Computed values

Task: estimate the r2SCAN result for a Pt substitutional on Pd (PtPd) in SrPdZnGe₂ [I-4m2] (1 in every 5 substituted).
Answer: density of states within about 0.4 eV of the Fermi level 0.318 states/eV per atom

Q: What does r2SCAN+D3(BJ) give for WMo₅Ir₄Pt₂ [Pmm2]?
A: The density of states within about 0.4 eV of the Fermi level is 0.605 states/eV per atom.

Task: estimate the HSE06 result for YNb₂Ru₃(110) surface [P4/mmm] (6.7 Å thick film).
Answer: calculated band gap 0.00 eV

Task: estimate the r2SCAN+D3(BJ) result for ScNbB₃(001) surface [Cmcm] (10.9 Å thick film).
Answer: density of states within about 0.2 eV of the Fermi level 0.372 states/eV per atom

Task: estimate the HISS result for Li₂CaAg₂As₂(10-11) surface [R-3m] (11.2 Å thick film).
Answer: calculated band gap 0.87 eV

Task: estimate the HSE06 result for the (001) surface of HfO2 [Pbcn] (10.4 Å film).
Answer: surface energy 1.62 J/m²

Q: What does HSE06 give for a two-dimensional structure of MnCoSe₂ [P-4m2] (2L) (remark: doubtful)?
A: The electron affinity is 4.96 eV.

Task: estimate the PBEsol result for YRuO₃(100) surface [Pnma] (5.8 Å thick film) (remark: doubtful).
Answer: electron affinity 4.12 eV

Q: What does PET-OMat-S (machine-learned potential) give for URhIn(10-10) surface [P-62m] (18.5 Å thick film)?
A: The surface energy is 1.18 J/m².

Task: estimate the PET-OMat-S (machine-learned potential) result for FePt5Ni6 [Immm].
Answer: energy of formation -0.12 eV per atom

Task: estimate the PET-MAD-S 1.6 (machine-learned potential) result for Tl₄InBr₅(110) surface [I4/m] (7.3 Å thick film).
Answer: surface energy 0.13 J/m²

Q: What does HISS give for Fr₂TlAlF₆(110) surface [Fm-3m] (9.6 Å thick film) (remark: doubtful: it includes the strain energy of another functional's geometry)?
A: The surface energy is 0.27 J/m².

Q: What does PBEsol give for Cl substituting for Se in CsGaSe2 [C2/c] (1 in 16)?
A: The net spin moment of the cell is 1 μB and the largest spin moment on one atom is 0.239 μB.

Task: estimate the r2SCAN result for Tl₂PdClBr₃(010) surface [Amm2] (15.2 Å thick film).
Answer: ionization potential 5.27 eV

Q: What does HSE06 give for Ru₄Sb₃AsS₄ [P1]?
A: The mean distance from Sb to its 4 nearest neighbours is 2.565 Å.

Q: What does PBEsol give for Ba₂VSe₄ [P2₁/m]?
A: The net moment is 0.14 μB per atom.

Q: What does SG4 give for Li₂SrSe₂ [P-3m1]?
A: The energy of formation is -1.52 eV per atom.

When K2HOBr (P21/m) is measured, a = 6.724, b = 4.272, c = 8.442 Å (single crystal, single-crystal X-ray diffraction, on the paper's own axes).
Q: What does r2SCAN give for K₂HOBr [P2₁/m]?
A: The lattice constant a is 6.695 Å, the lattice constant b is 4.248 Å, the lattice constant c is 8.464 Å, the density is 2.542 g/cm³, the mean distance to the nearest neighbour is 2.053 Å and the β of the conventional cell is 108.1 °.

Q: What does HISS give for neutral antisite Li on the Cd sublattice (LiCd) in lithium cadmium borate [P-6] (36-site supercell)?
A: The calculated widest gap near the Fermi level is 4.339 eV, the calculated gap between filled and empty levels is 0.070 eV, the net spin moment of the cell is 1 μB and the largest spin moment on one atom is 0.155 μB.

Q: What does r2SCAN give for Sc2ZrIr9 [P4/mmm]?
A: The density of states within about 0.4 eV of the Fermi level is 0.845 states/eV per atom.

Q: What does r2SCAN give for a neutral La vacancy in La2Ir4RhGe3 [P-4m2] (30-atom cell, from the pure elements)?
A: The defect formation energy is 4.95 eV.

Q: What does PBEsol give for a film with its surfaces parallel to the (10-11) planes of Mn₃Sn₂ (about 9 Å thick, with silicon in place of the outermost tin) (remark: doubtful)?
A: The density of states within about 0.2 eV of the Fermi level is 0.910 states/eV per atom, the spin polarisation near the Fermi level is -9.65 % and the largest spin moment on one atom is 2.718 μB.

Measurements on NbCo2 (Fd-3m) find a = 6.777 Å (MgCu2 type).
Task: estimate the r2SCAN result for C15 NbCo₂ [Fd-3m].
Answer: lattice constant a 6.674 Å

Task: estimate the r2SCAN+D3(BJ) result for an As substitutional on Te (AsTe) (site 1 of 3) in Ga₈Te₃Se₄S [P1] (1 in every 6 substituted) (remark: doubtful: the moment doesn't fit the electron count, so bands are partly filled on this k-mesh).
Answer: net spin moment of the cell 0.556 μB and largest spin moment on one atom 0.040 μB